When ZrTi3Si4 [Pm] is calculated with r²SCAN, the density is 4.638 g/cm³ and the mean distance to the nearest neighbour is 2.506 Å.
When Ag₅CuSn₂ [Pm, no. 6] is calculated with GGA-PBEsol, the shortest distance from Ag to its first shell of neighbours is 2.811 Å and the longest distance from Ag to its first shell of neighbours is 3.016 Å.
When hexagonal lanthanum sesquioxide [P-3m1, no. 164] is calculated with r²SCAN, the calculated band gap is 4.24 eV. Experiment gives it a band gap of 5.5 eV (optical edge).
When LaYTa₂O₈ [P2, no. 3] (-1% biaxial strain in the (010) plane) is calculated with GGA-PBEsol, the volume is 12.7 Å³/atom.
We ran GGA-PBEsol on CdPbAs₂ [P-4m2, no. 115] (at 8 GPa) and found that its volume is 26.0 Å³/atom.
When PbSi₃C₃Sn [R3m, no. 160] is calculated with r²SCAN (remark: doubtful: it includes the strain energy of another functional's geometry), the energy of formation is -0.05 eV/atom.
We ran r²SCAN on LaIrP [I4₁md, no. 109] (-0.75% biaxial strain in the (110) plane) and found that its strain normal to the (110) plane is 0.816 %.
We ran PET-OMat-S (machine-learned potential) on Mo [Fm-3m] and found that its volume is 16.0 Å³/atom. When Mo (Im-3m) is measured, the volume is 15.57 Å³/atom (diffraction).
When MgZnHfSe₄ [C2/m, no. 12] is calculated with GGA-PBE (remark: doubtful), the mean electron mass is 0.43 m_e.
When a two-dimensional crystal of Ti₃Se₅S (+1% biaxial strain in its plane) is calculated with GGA-PBE, the work function is 5.39 eV.
We ran r²SCAN on ZrGe2Si3N8 [C2] and found that its mean distance from the Zr site to its 4 nearest neighbours is 2.021 Å.
We ran LDA on BAlAsSb [P3m1, no. 156] and found that its lowest optical phonon at the zone centre (negative if imaginary) is 58.83 cm⁻¹.
We ran GGA-PBEsol on Mn₃Fe₃Ga₂ [Amm2, no. 38] (-3% biaxial strain in the (010) plane) and found that its spin polarisation near the Fermi level is 18.77 %, its largest spin moment on one atom is 2.119 μB and its mean in-plane stress, positive in tension is -3.389 GPa.
We ran GGA-PBEsol on Mg3Cd4SeTe6 [Cm] (+2% biaxial strain in the (001) plane) and found that its longest distance from Cd to its first shell of neighbours is 2.824 Å and its strain normal to the (001) plane is -2.439 %.
When Hg₂SeTe [R3m, no. 160] is calculated with PET-OMat-S (machine-learned potential), the shear modulus (Hill average) is 14.08 GPa, the Young's modulus (Hill average) is 37.42 GPa, the elastic constant C11 is 59.69 GPa, the elastic constant C12 is 26.85 GPa, the elastic constant C13 is 22.53 GPa and the elastic constant C33 is 64.25 GPa.
We ran PET-OMAD-S+D3(BJ) (machine-learned potential) on AsPSeTe₂ [R3m, no. 160] and found that its volume is 23.0 Å³/atom.
We ran GGA-PBEsol on In₂GaAlO₆ [R3, no. 146] and found that its mean electron mass is 0.21 m_e.
We ran HSE06+D3(BJ) on Al2PAs [R3m] (on the lattice of Ga2PAs) and found that its calculated smallest direct gap is 2.996 eV.
We ran SevenNet-0 (machine-learned potential) on Cu₅Pt₃ [P-6m2, no. 187] and found that its lowest optical phonon at the zone centre (negative if imaginary) is -46.94 cm⁻¹.
When GaAlS₃ [Cc, no. 9] is calculated with PBE0@PBE, the calculated smallest direct gap is 4.093 eV.
We ran GGA-PBEsol on a sheet of InGaO2 (remark: doubtful) and found that its ionization energy is 6.32 eV.
When Cu2CdSiSe4 [I-4] (-1.2% biaxial strain in the (001) plane) is calculated with GGA-PBEsol, the volume is 21.9 Å³/atom.
When NaKNb2O6 [R3] is calculated with SevenNet-l3i5 (machine-learned potential), the lowest optical phonon at the zone centre (negative if imaginary) is 23.93 cm⁻¹.
We ran r²SCAN on Li4TiNi3O8 [C2/m] and found that its largest spin moment on one atom is 1.250 μB.